Computed values

PBE run on SnHgSe2 (No. 166) finished: average DOS within approximately ±0.2 eV of the Fermi level = 0.418 states/eV per atom, Fermi-surface average of v_F = 6.531 10⁵ m/s
LDA run on InGa3O6 (Cm), -1% biaxial strain in the (010) plane (remark: doubtful) finished: directional harmonic mean hole mass ⟨1/m_h*⟩⁻¹ = 1.476 m_0
PBEsol run on Ga3PSb2 (Imm2), on the lattice of Ga3PAs2 finished: nearest-neighbor distance averaged over all atoms = 2.335 Å, average distance from the Sb site to its 4 nearest neighbors = 2.501 Å
revTPSS run on SrCaHf2O6 (No. 123) (remark: doubtful: it includes the strain energy of another functional's geometry) finished: formation energy = -3.33 eV atom⁻¹
PBE run on ZnCdTe2 (No. 156), [11-20] axis strained uniaxially by -2.25% finished: average volume per atom = 32.5 A^3/atom
LDA run on ZrMoS4 (No. 187), -0.8% equibiaxial strain in (0001) finished: average volume per atom = 18.5 A^3/atom
Stillinger-Weber (force field) run on Cd2STe (No. 8), +3% equibiaxial strain in (010) finished: average volume per atom = 30.2 A^3/atom
MACE-MPA-0+D3(BJ) (machine-learned potential) run on Mg3Zn2Se5 (I4/mmm) finished: bulk modulus B = 74 GPa
PBEsol run on YAlO3 (yttrium orthoaluminate) (No. 74) finished: lattice constant a = 5.197 Å, lattice parameter b = 7.416 Å, unit-cell edge length c = 5.240 Å, mass per unit volume = 5.390 g/cm³, nearest-neighbor distance averaged over all atoms = 1.956 Å, shortest Al nearest-neighbour distance = 1.883 Å; vs measured: YAlO3 (perovskite, Pnma): density 5.35 g/cm³ (from unit-cell volume)
r²SCAN+rVV10 run on h-BN (P63/mmc), -3% biaxial strain in the (0001) plane finished: average volume per atom = 8.3 A^3/atom; vs measured: unstrained BN (P63/mmc): volume 9.04 Å³/atom (diffraction)
LAK run on Ge3C (P-4m2) finished: average volume per atom = 17.9 A^3/atom
PBEsol+U run on Ba2LaFeO6 (No. 225) finished: net magnetic moment μ = 0.30 μ_B/atom
PET-MAD-S 1.6 (machine-learned potential) run on Ti2CN (No. 123), [100] axis strained uniaxially by +1.6% finished: minimum optical phonon frequency ω_min at the Γ point (imaginary modes negative) = 249.4 cm-1
vdW-DF2 run on cubic double perovskite barium bismuthate (remark: doubtful) finished: average volume per atom = 18.8 A^3/atom; vs measured: volume 16.90 Å³/atom (diffraction)
PBEsol run on Y4Sc2InGaN8 (No. 8), -3.6% biaxial strain in (001), no Poisson relaxation finished: m_e* = 0.26 m_0
PBEsol run on KZnBi (No. 129) finished: average volume per atom = 29.9 A^3/atom
r²SCAN+rVV10 run on InB3N4 (No. 12) (remark: doubtful: it includes the strain energy of another functional's geometry) finished: formation energy = -0.73 eV atom⁻¹
r2SCAN run on 4H-zinc sulfide, +1.5% equibiaxial strain in (0001) finished: m_e* = 0.19 m_0; vs measured: unstrained ZnS (phase not stated): electron mass 0.27 m_e (300 K, zincblende and wurtzite not distinguished)
B3LYP run on Al3InP4 (No. 215), [001] axis strained uniaxially by +0.5% finished: theoretical E_g = 3.03 eV
PBE run on PtNi3Si4 (No. 6), cell parameters taken from PtNi3Ge4 finished: nearest-neighbor distance averaged over all atoms = 2.384 Å
GFN1-xTB (tight binding) run on W3MoS8 (Imm2), +2.25% biaxial strain in the (010) plane, other dimensions held finished: m_e* = 0.70 m_0
PBE run on GaIn3N4 (No. 6), +2% biaxial strain in (001), no Poisson relaxation finished: strain energy = 10.31 meV per atom, ⟨σ_∥⟩ (tension positive) = 5.478 GPa
LDA run on MnS (manganese sulfide) (No. 194) finished: net magnetic moment μ = 0.00 μ_B/atom
PBE run on Nb3AsP2 (No. 8) finished: lattice constant a = 12.02 Å, lattice parameter b = 3.399 Å, unit-cell edge length c = 10.12 Å, mass per unit volume = 6.959 g/cm³, nearest-neighbor distance averaged over all atoms = 2.551 Å, interaxial angle β in the conventional cell = 106.3 degrees
MS2 run on Ga2Al3N4As (No. 44) finished: average DOS within approximately ±0.2 eV of the Fermi level = 0.110 states/eV per atom
PET-MAD-S 1.6 (machine-learned potential) run on Ga2Al2N3Sb (No. 6) finished: Voigt–Reuss–Hill shear modulus = 33.38 GPa, modulus of elasticity (Hill average) = 87.24 GPa
PBE run on TiSiO4 (titanium orthosilicate) (No. 216), pressurized to 6 GPa finished: theoretical E_g^dir = 4.659 eV
PBE+D2 run on CdZrCSe (P3m1) finished: theoretical E_g^dir = 1.071 eV
PBEsol run on In (indium) (No. 141) (remark: without LO-TO splitting) finished: maximum zone-center phonon frequency (no LO-TO splitting) = 119 cm-1
r²SCAN+rVV10 run on NbMoSe2S2 (No. 156) finished: total DOS at the Fermi energy = 0.474 states/eV per atom
r2SCAN run on Ga3As2Sb (No. 156) finished: bulk modulus B = 64 GPa
PBE+SOC run on GeSSe, nanosheet, cell parameters taken from SnSSe finished: E_vac − E_VBM = 6.22 eV